Compound  Space group  Functional  V/N [A^3/atom]  observed
14H-silicon carbide  P3m1  DFT (r2SCAN)  10.3  volume 10.35 Å³/atom (diffraction)
In2SeS  R3m  PET-MAD-S 1.6+D3(BJ) (machine-learned potential)  27.8  -
titanium  Im-3m  GFN1-xTB (tight binding)  17.8  volume 17.68 Å³/atom (298 K, diffraction)
SrCaO2  P4/mmm  DFT-PBEsol  15.3  -